a learned potential (on structures that it relaxed and DFT didn't) gives K2Ca6Si4O15 (space group P2/c) (ion: H, by: interstitial, directions: 3) an energy barrier for interstitial hydrogen migration in three dimensions from a machine-learned interatomic potential of 1.559 eV.
r2SCAN+rVV10 predicts that the (10-14) surface of BaCu2Ga (space group R-3m) has a WF of 2.78 eV.
DFT (r2SCAN) gives CaFe31 (space group Fm-3m) a formation enthalpy of 0.11 eV per atom.
Experimentally, NdZnPO (R-3m) has a saturation moment per atom of 0.42 μB (trigonal rhombohedral bilayer triangular lattice, single crystal, in a saturating field, magnetization). r2SCAN+rVV10 predicts that NdZnPO (space group R-3m) (remark: 4f moments left out) has a magnetic moment of 0.00 μ_B/atom.